With r2SCAN+SOC, we obtain for Cd3ZnSe3Te (Pm) (remark: doubtful: it includes the strain energy of another functional's geometry) a formation energy of -0.72 eV/atom.
With r2SCAN, we obtain for Fr₂NaGaClF₅ (I4mm) a density of 5.554 g/cm³, a mean distance to the nearest neighbour of 2.256 Å, a lattice constant a of 6.610 Å, a lattice constant c of 9.159 Å, a mean distance from F to its nearest neighbour of 1.906 Å and a mean distance from Cl to its nearest neighbour of 2.444 Å.
With r2SCAN, we obtain for KMnTe2 (I-4m2) (remark: doubtful: it relaxed to a cell whose proportions differ from the given one's by over 8%) a lowest optical phonon at the zone centre (negative if imaginary) of 51.74 cm⁻¹.
Calculations on CaO₂ (C2/c) with AM05 yield a volume of 12.7 Å³/atom.
Calculations on Sc₂MnRu₂Sn (P3̄m1) with r2SCAN+rVV10 yield a calculated band gap of 0.00 eV.
Calculations on Al₄P₂AsSb (I4̄2m) with PBEsol yield a transverse speed of sound in a polycrystal of 3.431 km/s and an elastic Debye temperature of 399.9 K.
Calculations on MgRhSb (F4̄3m) with PET-OMat-S (machine-learned potential) yield a bulk modulus of 91 GPa.
Calculations on ZrMoSn₂S₈ (C2/m) with PBEsol yield a lowest optical phonon at the zone centre (negative if imaginary) of -89.69 cm⁻¹.
With HSE06, we obtain for CrMo₂Ru₆Si₃ (Immm) (remark: doubtful: the cell isn't fully relaxed) a net magnetic moment of 0.50 μB/atom.
With GAM, we obtain for Ti₃NbN₄ (Pmm2) (remark: doubtful: it includes the strain energy of another functional's geometry) a formation energy of -0.66 eV/atom.
With PBEsol, we obtain for Gd₂MnFe₂ (Immm) (under 2.5 GPa) a density of states within about 0.2 eV of the Fermi level of 1.081 states/eV per atom, a spin polarisation near the Fermi level of 1.57 % and a largest spin moment on one atom of 7.099 μB.
Calculations on GaAsO₄ (I4̄) with PBEsol+U yield a lowest optical phonon at the zone centre (negative if imaginary) of 134.5 cm⁻¹.
Calculations on Li₃PO₄ (I4̄2m) with SevenNet-0 (machine-learned potential) yield a volume of 10.1 Å³/atom. In experiments on Li3PO4 (Pnma), the volume is 9.89 Å³/atom (diffraction).
With PBEsol, we obtain for Zr₃InC (Pm3̄m) a bulk modulus of 144 GPa.
With optB88-vdW, we obtain for PbGe₂Si₅ (Pmm2) a formation energy of 0.18 eV/atom.
With r2SCAN, we obtain for GaN (R3m) (+0.8% (0001) biaxial strain) an energy relative to the unstrained cell of 2.046 meV/atom and a mean in-plane stress, positive in tension of 3.558 GPa.
With DD-RSH-CAM, we obtain for BAlAs₂ (Pmm2) (-1.5% (001) biaxial strain) a calculated smallest direct gap of 0.886 eV.
Calculations on LaZnAs (P3m1) with PBEsol yield a formation energy of -0.87 eV/atom.
With PBEsol, we obtain for half-Heusler NaCdAs (remark: doubtful; without LO-TO splitting) a highest zone-center phonon frequency of 209 cm-1.
Calculations on KNaTl₂O₂ (Cm) with HSE06 yield a mean electron effective mass of 0.41 m_e.
With r2SCAN+D3(BJ), we obtain for TeSe₂ (C2) a lowest optical phonon at the zone centre (negative if imaginary) of 103.1 cm⁻¹.
With PBEsol+D3(BJ), we obtain for InPS₃Se (P1) (ε_[001] = -1.5%, uniaxial) a calculated smallest direct gap of 2.164 eV.
Calculations on Mg₂SnSiO₆ (R3) with r2SCAN yield a shear modulus (Hill average) of 104.5 GPa, a Young's modulus (Hill average) of 262.4 GPa, a highest zone-centre vibration of the computed cell of 715.5 cm⁻¹, an energy of mixing from MgSiO3 and MgSnO3 in the R-3 structure of 36.81 meV/atom, a Poisson's ratio (Hill average) of 0.255 and a longitudinal speed of sound in a polycrystal of 8.076 km/s.
Calculations on TiNi2Si2 (I4/mmm) with HSEsol yield a lowest optical phonon at the zone centre (negative if imaginary) of 157.9 cm⁻¹.